First-principles data

compound  symmetry  case  experiment  theory  remark  result
AuCu5I6  P3m1  -2% biaxial strain in the (11-20) plane  -  GGA-PBE  -  calculated smallest valence-to-conduction band gap at the same k-point 1.321 eV
Na3Li2NiO4  Pmn21  -  -  PBE+U  -  magnetic moment per atom 0.00 μB per atom
HfTaTi2O8  Cmmm  -  -  GGA-PBEsol  -  magnetic moment per atom 0.08 μB per atom
Y3AlO6  R3  -  -  GGA-PBEsol  doubtful  hole conductivity effective mass (directional harmonic mean) 2.117 m_e
CdZnAl4O8  F-43m  -  -  GGA-PBE  -  electron effective mass 0.31 m_e
MnZnO2  P3m1  -1.5% biaxial strain in the (0001) plane  -  GGA-PBEsol  -  magnetic moment per atom 1.24 μB per atom
IrPtCo2Cu2  P3m1  -  -  AM05  -  electronic density of states near the Fermi level (within about 0.4 eV) 0.981 states/eV per atom; spin polarization P close to the Fermi level -46.60 %; maximum local spin moment 1.824 μ_B
Mg2Zn3O5  Imm2  +2.4% biaxial strain in the (010) plane  -  GGA-PBEsol  -  strain energy per atom 9.294 meV/atom; average in-plane stress (tensile positive) 5.383 GPa
SnO  -  2D sheet, +3% uniaxial strain along a shortest lattice vector  -  HSE06@PBE  -  calculated band gap 3.89 eV
GeSi3  P3m1  -  -  PBEsol0  -  calculated smallest valence-to-conduction band gap at the same k-point 1.968 eV
cubic PbZrO3  Pm-3m  -  -  GGA-PBE  -  VRH Poisson's ratio 0.283; polycrystalline P-wave velocity 5.806 km/s; vt (polycrystal) 3.193 km/s; Debye temperature derived from elastic moduli 432.9 K
SnGeSi2O8  Pm  -  -  rigid-ion Morse (force field)  without LO-TO splitting  highest-frequency Γ mode without LO–TO splitting 969 cm-1
LiBiO3  R-3c  -  -  SCAN  doubtful  hole conductivity effective mass (directional harmonic mean) 2.492 m_e
In3P2Sb  I-4m2  -  -  MS2  doubtful: the gap is so narrow that the bands may be inverted  hole conductivity effective mass (directional harmonic mean) 0.076 m_e
NaCu3O2  R-3m  -  -  TPSS  -  average volume per atom 14.8 Å³/atom
KCuVN2  P-4m2  -2% uniaxial strain along [110]  -  GGA-PBEsol  -  magnetic moment per atom 0.14 μB per atom
Al3P2As  P3m1  +2.4% biaxial strain in the (0001) plane  -  revPBE+D3(BJ)  -  hole conductivity effective mass (directional harmonic mean) 0.324 m_e; strain energy per atom 13.68 meV/atom; average in-plane stress (tensile positive) 4.304 GPa
WN  P6_3mc  -  -  rVV10  -  electronic density of states near the Fermi level (within about 0.2 eV) 0.734 states/eV per atom
NbSe2  -  sheet, -2.4% biaxial strain in its plane  -  PET-MAD-S 1.6 (machine-learned potential)  -  softest optical mode frequency at q = 0 (negative if unstable) 114.5 cm-1
α-quartz SiO2  P3221  -3% uniaxial strain along [1-100]  unstrained SiO2 (quartz, P3121): static permittivity 4.5 (at 1.8 GHz)  GGA-PBEsol  -  static dielectric constant ε0 4.7
LaLuO3  P3m1  on the lattice of LaScO3  -  GGA-PBE  -  mean distance to the closest neighbouring atom 2.265 angstrom; ⟨d⟩ from the Lu site to its 4 NNs 2.167 angstrom
η′-Cu6Sn5  -  +3% biaxial strain in the (001) plane  unstrained Cu6Sn5 (C2/c): volume 17.78 Å³/atom (diffraction)  MACE-MPA-0 (machine-learned potential)  -  average volume per atom 18.9 Å³/atom
Ge3Si5C4  Pm  +2.4% biaxial strain in the (100) plane  -  r²SCAN  -  electronic density of states near the Fermi level (within about 0.4 eV) 0.148 states/eV per atom; average in-plane stress (tensile positive) 4.425 GPa
Ga4N3As  P3m1  -3% uniaxial strain along [1-100]  -  DFT-LDA  -  electronic density of states near the Fermi level (within about 0.2 eV) 0.158 states/eV per atom; strain energy per atom 7.876 meV/atom; uniaxial tensile stress (negative in compression) -6.025 GPa